{"formula": "PtBi2", "sg": "I4/mmm", "case": "+1% biaxial strain parallel to (001)", "xc": "optB88-vdW", "volume [Å³ per atom]": 27.0, "measured": "unstrained PtBi2 (Pa-3): volume = 25.08 Å³/atom (diffraction)"}
{"formula": "Ga3AsP2", "sg": "P3m1", "xc": "revPBE", "volume [Å³ per atom]": 22.7}
{"formula": "Ag2CO3", "sg": "C2/m", "case": "under an applied pressure of 7.5 GPa", "xc": "PBE", "volume [Å³ per atom]": 11.9, "measured": "Ag2CO3 (P21/m) at ambient pressure: volume = 12.57 Å³/atom (diffraction)"}
{"formula": "YSc3P4", "sg": "R-3m", "xc": "PBEsol", "volume [Å³ per atom]": 19.1}